crystal & space group & case & method & remark & result & expt. \\
\hline
BaSrCdTeO6 & Cm & - & HSE06 hybrid DFT & - & CBM effective mass 0.33 m_e & - \\
magnesium pyrovanadate & C2/m & - & r2SCAN meta-GGA & without LO-TO splitting & highest Γ-point phonon frequency 933 1/cm & - \\
In2PtAg & P4/mmm & - & DFT (PBEsol) & doubtful & average v_F 9.400 10⁵ m/s & - \\
Mo1 O6 W1 & R3m & +2% axial strain in the [0001] direction & HSE06 hybrid DFT & - & mean strain normal to the load axis -0.553 % & - \\
Cs2KIrO6 & Fm-3m & - & TASK & doubtful & hole effective mass (harmonic mean over directions) 6.968 m_e & - \\
CaWSe4 & I41/a & - & r2SCAN meta-GGA & - & ρ 5.303 g cm⁻³; mean nearest-neighbor separation 2.448 Å; unit-cell edge length a 6.488 Å; cell length c 16.06 Å; average distance from the Se site to its first coordination shell 2.324 Å & - \\
LaPdGe & I41md & - & r2SCAN+rVV10 & - & D(E) averaged from about 0.2 eV below to about 0.2 eV above E_F 0.547 states/eV per atom & - \\
lutetium niobate & Cmc21 & - & HSE06 hybrid DFT & - & calculated bandgap 4.5 eV & - \\
Al1 Cu1 & P6/mmm & -2.4% axial strain in the [1-100] direction & HSE06 hybrid DFT & - & D(E) averaged from about 0.2 eV below to about 0.2 eV above E_F 0.250 states/eV per atom; E_strain 2.832 meV per atom; tension-positive uniaxial stress -3.382 GPa & - \\
CdZnSeTe & P3m1 & -4.5% biaxial strain in the (0001) plane & PET-MAD-S 1.6 (machine-learned potential) & - & frequency of the lowest Γ-point optical mode (negative values denote imaginary frequencies) 21.71 1/cm & - \\
orthorhombic molybdenum monoboride & - & under biaxial strain of +3.6% in the (100) plane, other dimensions fixed & DFT (PBEsol) & without LO-TO splitting & highest Γ-point phonon frequency 606 1/cm & - \\
Ca4TeSeF4 & Cmmm & +1% biaxial strain in the (001) plane & HSE06 hybrid DFT & - & unit-cell edge length a 5.547 Å; lattice constant b 12.54 Å; cell length c 5.449 Å; ρ 3.881 g cm⁻³; mean nearest-neighbor separation 2.529 Å; shortest F–neighbor distance in the first coordination shell 2.340 Å & - \\
Al1 B2 Ga2 P5 & R3m & fixed Ga2AlB2As5 cell & r2SCAN meta-GGA & - & calculated E_g^dir 0.915 eV & - \\
Al1 Ir2 Ti1 & Fm-3m & fixed TiCo2Al cell & r2SCAN meta-GGA & - & D(E) averaged from about 0.2 eV below to about 0.2 eV above E_F 1.049 states/eV per atom; average v_F 2.494 10⁵ m/s & - \\
Nb2GeC MAX phase & P63/mmc & - & HSE03 & - & frequency of the lowest Γ-point optical mode (negative values denote imaginary frequencies) 105.1 1/cm & - \\
PbGeSi8 & R3m & - & r2SCAN meta-GGA & metallic, and in good metals electrons carry most of the heat; the lattice part leaves out scattering by electrons, so may be too high & frequency of the lowest Γ-point optical mode (negative values denote imaginary frequencies) 42.55 1/cm; Tr(κ_L)/3 at room temperature 28.68 W/mK; lattice contribution to the thermal conductivity normal to the c axis at room temperature 40.27 W/mK; Tr(κ_L)/3 at room temperature with zero isotopic mass variance 31.15 W/mK & - \\
gallium niobate & Cmcm & - & vdW-DF-C09 & - & formation enthalpy -2.5 eV/atom & - \\
zirconium trisulfide & P21/m & +3% strain along [010], no Poisson relaxation & PET-OMat-S+D3(BJ) (machine-learned potential) & without LO-TO splitting & highest Γ-point phonon frequency 518 1/cm & unstrained ZrS3 (monoclinic ZrS3 type, P21/m): highest zone-centre phonon = 527 cm⁻¹ (Raman spectroscopy) \\
zinc blende strontia & - & - & r2SCAN meta-GGA & - & formation enthalpy -2.8 eV/atom & SrO (Fm-3m): formation enthalpy = -589.9 kJ/mol (298 K) \\
C5 Mo1 Si3 Ta1 & R3m & - & HSE12s & - & volume 11 Å3/atom & - \\
Li2 O4 Pt1 Rb2 & C2/m & - & r2SCAN meta-GGA & - & total (electronic + ionic) dielectric constant 10 & - \\
Se5 Sn2 Te1 Zn4 & C2/m & - & DFT (PBEsol) & without LO-TO splitting & highest Γ-point phonon frequency 173 1/cm & - \\
Ba1 O3 Sm2 & P-3m1 & - & DFT (PBEsol) & - & volume 17 Å3/atom & - \\
Pd1 S2 Ta1 & R-3m & - & PET-OMat-S (machine-learned potential) & without LO-TO splitting & highest Γ-point phonon frequency 429 1/cm & - \\
Hf2 N1 Nb1 & Cmmm & - & OFR2 & - & volume 16 Å3/atom & - \\
C2BiO3 & C2/m & -0.8% biaxial strain in the (100) plane & evGW@r2SCAN & - & calculated bandgap 4.7 eV & - \\
S7 Se1 Zn8 & P3m1 & - & AM05 & - & calculated bandgap 1.8 eV & - \\
Be4 Se1 Te3 & Amm2 & - & r2SCAN+D3(BJ)-ATM & without LO-TO splitting & highest Γ-point phonon frequency 529 1/cm & - \\
As1 V1 Zr1 & I4/mmm & - & SevenNet-l3i5 (machine-learned potential) & - & Voigt–Reuss–Hill shear modulus 64.19 GPa; modulus of elasticity (Hill average) 170.0 GPa; C11 209.0 GPa; C12 138.1 GPa; C13 117.1 GPa; C33 300.3 GPa & - \\
Ag4 Ti1 Y1 & Cmmm & - & SCAN & - & D(E) averaged from about 0.2 eV below to about 0.2 eV above E_F 0.376 states/eV per atom; degree of spin polarisation around E_F 3.01 %; largest local magnetic moment (spin contribution) 0.946 μ_B & - \\
TiZr2Pt & Ama2 & on the lattice of TiNb2Pt & DFT (PBEsol) & - & EPC constant λ 0.603; mean free path l_e of conduction electrons at room temperature 2.645 nm & - \\
Cu4 In1 Zr1 & F-43m & - & WC & - & D(E) averaged from about 0.2 eV below to about 0.2 eV above E_F 0.643 states/eV per atom & - \\